Simulation summary

In experiments on unstrained Li2RhGa (F-43m), the volume is 13.72 Å³/atom (diffraction).
Q: What does PET-OMat-S (machine-learned potential) give for Li2RhGa [F-43m] (-3% biaxial strain in the (001) plane)?
A: The atomic volume is 13.3 Å³ per atom.